First-principles data

| compound | symmetry | case | functional | result | measured |
|---|---|---|---|---|---|
| Co1 Pd3 | No. 194 | -0.75% equibiaxial strain in (0001) | mBEEF | density of states within about 0.2 eV of the Fermi level 1.010 states/eV per atom; spin polarisation near the Fermi level -72.42 %; largest spin moment on one atom 2.268 μB | unstrained Co1 Pd3 (alloy, Fm-3m): ordered moment = 2 μB (for Co, neutron diffuse scattering) |
| Cu1 Ge4 Lu2 Rh1 | No. 38 | in the unit cell of La2RhCuGe4 | vdW-DF2 | density of states within about 0.2 eV of the Fermi level 0.338 states/eV per atom | - |